Calculations on Be2Hg3SSe4 [I-4m2] with PBEsol yield a density ρ of 7.014 g/cm³, a ⟨d_NN⟩ of 2.435 Å, an a of 3.920 Å, a lattice parameter c of 29.81 Å and a mean bond length between the Hg site and its 4 nearest neighbours of 2.628 Å.
With PBEsol, we obtain for BaAgBr6 [C2/m] a density ρ of 4.947 g/cm³, a ⟨d_NN⟩ of 2.693 Å, an a of 7.970 Å, a lattice parameter b of 10.28 Å, a lattice parameter c of 6.478 Å and a conventional unit cell angle β of 113.6 deg.
With HSE06, we obtain for MgHgZnTe3 [Imm2] a density ρ of 5.712 g/cm³, a ⟨d_NN⟩ of 2.742 Å, an a of 4.507 Å, a lattice parameter b of 4.519 Å, a lattice parameter c of 19.21 Å and a mean bond length between the Te site and its 4 nearest neighbours of 2.768 Å.
With r2SCAN, we obtain for MnOsSi2 [P2_1] a density ρ of 9.681 g/cm³, a ⟨d_NN⟩ of 2.389 Å, an a of 4.663 Å, a lattice parameter b of 4.745 Å, a lattice parameter c of 4.673 Å and a conventional unit cell angle β of 91.12 deg.
Calculations on Ba2IrAl [R3m] with r2SCAN yield a density ρ of 5.493 g/cm³, a ⟨d_NN⟩ of 2.954 Å, an a of 4.360 Å, a lattice parameter c of 27.20 Å and a mean bond length between the Ir site and its 3 nearest neighbours of 2.517 Å.
With HSE06, we obtain for LaKSeTe [R3m] a density ρ of 4.468 g/cm³, a ⟨d_NN⟩ of 3.189 Å, an a of 4.557 Å, a lattice parameter c of 23.84 Å and a mean bond length between the K site and its 6 nearest neighbours of 3.477 Å.
With PBEsol, we obtain for Gd4PdO7 [C2/m] a density ρ of 8.718 g/cm³, a ⟨d_NN⟩ of 2.150 Å, an a of 12.66 Å, a lattice parameter b of 3.922 Å, a lattice parameter c of 8.973 Å and a conventional unit cell angle β of 133.6 deg.
Calculations on MgK2SnS4 [P-42m] with r2SCAN yield a density ρ of 2.425 g/cm³, a ⟨d_NN⟩ of 2.584 Å, an a of 5.671 Å, a lattice parameter c of 7.439 Å and a mean bond length between the K site and its 4 nearest neighbours of 3.062 Å.
With r2SCAN, we obtain for Hf4Te5S [C2/m] a density ρ of 8.837 g/cm³, a ⟨d_NN⟩ of 2.694 Å, a lattice parameter b of 3.869 Å, a lattice parameter c of 7.918 Å and a conventional unit cell angle β of 102.5 deg.
With r2SCAN, we obtain for In4Ga2Sb3As3 [P-4m2] a density ρ of 5.531 g/cm³, a ⟨d_NN⟩ of 2.644 Å, an a of 4.375 Å, a lattice parameter c of 18.65 Å and a mean bond length between the Sb site and its 4 nearest neighbours of 2.746 Å.
Calculations on NaLiMoO4 [I-4] with HSE06 yield a density ρ of 2.771 g/cm³, a ⟨d_NN⟩ of 1.878 Å, an a of 5.240 Å, a lattice parameter c of 8.288 Å and a mean bond length between the Mo site and its 4 nearest neighbours of 1.758 Å.
Calculations on MoSn2S6 [P-31m] with r2SCAN+rVV10 yield a density ρ of 4.435 g/cm³, a ⟨d_NN⟩ of 2.460 Å, an a of 6.339 Å, a lattice parameter c of 5.656 Å and a mean bond length between the Mo site and its 6 nearest neighbours of 2.422 Å.
Calculations on GdNiPb2 [P4/nmm] with PBEsol yield a density ρ of 11.42 g/cm³, a ⟨d_NN⟩ of 2.877 Å, an a of 4.474 Å, a lattice parameter c of 9.160 Å and an average first-shell bond length around the Pb site of 3.105 Å.
With r2SCAN, we obtain for Al7NP6 [R3m] a density ρ of 2.431 g/cm³, a ⟨d_NN⟩ of 2.261 Å, an a of 3.769 Å, a lattice parameter c of 64.77 Å and an average first-shell bond length around the Al site of 2.308 Å.
With r2SCAN, we obtain for BaPtTeS6 [P-31m] a density ρ of 4.490 g/cm³, a ⟨d_NN⟩ of 2.527 Å, an a of 6.324 Å and a lattice parameter c of 13.93 Å.
Calculations on Ru7Mo3 [P-6m2] with PBEsol yield a density ρ of 11.87 g/cm³, a ⟨d_NN⟩ of 2.658 Å, an a of 2.723 Å, a lattice parameter c of 21.69 Å and a mean bond length between the Mo site and its 12 nearest neighbours of 2.713 Å.
Calculations on VFe2Ge [I4/mmm] with PBEsol yield a density ρ of 8.650 g/cm³, a ⟨d_NN⟩ of 2.450 Å, an a of 3.920 Å, a lattice parameter c of 5.877 Å and a mean bond length between the Fe site and its 12 nearest neighbours of 2.557 Å.
Measurements on PbZrO3 (Amm2) find a = 4.134, b = 5.89, c = 5.897 Å (diffraction, on the paper's own axes). Measurements on PbZrO3 (Pbam) find a density of 8.3 g/cm³. Calculations on PbZrO3 [Amm2] with r2SCAN yield a density ρ of 7.832 g/cm³, a ⟨d_NN⟩ of 2.101 Å, an a of 4.138 Å, a lattice parameter b of 5.895 Å, a lattice parameter c of 6.022 Å and a mean bond length between the Zr site and its 6 nearest neighbours of 2.110 Å.
With r2SCAN, we obtain for ZrAuSn [P-6m2] a density ρ of 10.88 g/cm³, a ⟨d_NN⟩ of 2.825 Å, an a of 4.643 Å, a lattice parameter c of 6.653 Å and a shortest Au nearest-neighbor distance of 2.697 Å.
Calculations on Mg2Al2CdS6 [C2/m] with r2SCAN yield a density ρ of 3.325 g/cm³, a ⟨d_NN⟩ of 2.448 Å, an a of 6.166 Å, a lattice parameter b of 11.09 Å, a lattice parameter c of 6.295 Å and a conventional unit cell angle β of 109.0 deg.
Calculations on AlInN2 [P3m1] with r2SCAN yield a density ρ of 5.450 g/cm³, a ⟨d_NN⟩ of 1.951 Å, an a of 3.309 Å, a lattice parameter c of 5.456 Å and an average first-shell bond length around the In site of 2.098 Å.
With PBEsol, we obtain for Na3BrI2 [Cc] a density ρ of 2.756 g/cm³, a ⟨d_NN⟩ of 2.900 Å, an a of 8.385 Å, a lattice parameter b of 14.65 Å, a lattice parameter c of 8.340 Å and a conventional unit cell angle β of 108.7 deg.
With r2SCAN, we obtain for SrCu3Ge4O12 [Im-3] ((001) in-plane biaxial strain of -1%) a density ρ of 6.658 g/cm³, a ⟨d_NN⟩ of 1.946 Å, a shortest Sr nearest-neighbour distance of 2.571 Å, a longest Sr bond length in the first coordination shell of 2.593 Å and an ε_⊥ (normal to the (001) plane) of 0.668 %.
Calculations on RbSbH6 [Pmmm] (at 2.5 GPa) with r2SCAN+D3(BJ) yield a density ρ of 3.243 g/cm³, a ⟨d_NN⟩ of 1.526 Å and a mean bond length between the Sb site and its 8 nearest neighbours of 2.432 Å.
With r2SCAN, we obtain for TaCr2AlC2 [P6_3/mmc] a density ρ of 7.876 g/cm³, a ⟨d_NN⟩ of 2.160 Å, an a of 3.026 Å, a lattice parameter c of 17.86 Å and a mean bond length between the Ta site and its 6 nearest neighbours of 2.222 Å.
With r2SCAN, we obtain for SrCa3Ir2Ag2N2 [Pmma] a density ρ of 6.934 g/cm³, a ⟨d_NN⟩ of 2.398 Å, an a of 7.295 Å, a lattice parameter b of 7.537 Å and a lattice parameter c of 7.283 Å.
With HSE06, we obtain for In3GaGe4O14 [R-3m] a density ρ of 6.861 g/cm³, a ⟨d_NN⟩ of 1.915 Å, an a of 6.846 Å, a lattice parameter c of 16.61 Å and a mean bond length between the Ga site and its 2 nearest neighbours of 1.909 Å.
With HSE06, we obtain for Zr4Rh4SbAs3 [P-43m] (-2.25% uniaxial strain along [001]) a density ρ of 8.261 g/cm³, a ⟨d_NN⟩ of 2.626 Å, a shortest Sb nearest-neighbour distance of 2.670 Å, a longest Sb bond length in the first coordination shell of 2.670 Å and a ⟨ε_⊥⟩ of 0.786 %.
As measured, C (hexagonal, P63/mmc) has a density of 2.26 g/cm³ (293 K). Calculations on C [I4/mmm] with r2SCAN+D3(BJ) yield a density ρ of 2.741 g/cm³, a ⟨d_NN⟩ of 1.483 Å, an a of 1.794 Å, a lattice parameter c of 9.045 Å and an average first-shell bond length around the C site of 1.483 Å.
With r2SCAN, we obtain for In5GaAl2N4Sb4 [Pm] a density ρ of 5.769 g/cm³, a ⟨d_NN⟩ of 2.202 Å, an a of 6.847 Å, a lattice parameter b of 3.911 Å, a lattice parameter c of 13.52 Å and a conventional unit cell angle β of 99.51 deg.
Calculations on Ga2AlTe4 [P1] with PBEsol yield a density ρ of 5.221 g/cm³, a ⟨d_NN⟩ of 2.651 Å, an a of 6.850 Å, a lattice parameter b of 6.855 Å and a lattice parameter c of 9.469 Å.
Calculations on Ir2Pt7 [P-31m] with PBEsol yield a density ρ of 21.80 g/cm³, a ⟨d_NN⟩ of 2.738 Å, an a of 4.779 Å, a lattice parameter c of 6.738 Å and a mean bond length between the Ir site and its 12 nearest neighbours of 2.748 Å.